Computed values

| Formula | System | Method | Remark | ω_max(Γ) [cm-1] | experiment |
|---|---|---|---|---|---|
| 2H-tungsten(IV) selenide | [11-20], [0001] shear strain component = +3% | DFT-LDA | without LO-TO splitting | 310 | unstrained WSe2 (P63/mmc): highest zone-centre phonon 310 cm⁻¹ (resonant Raman scattering) |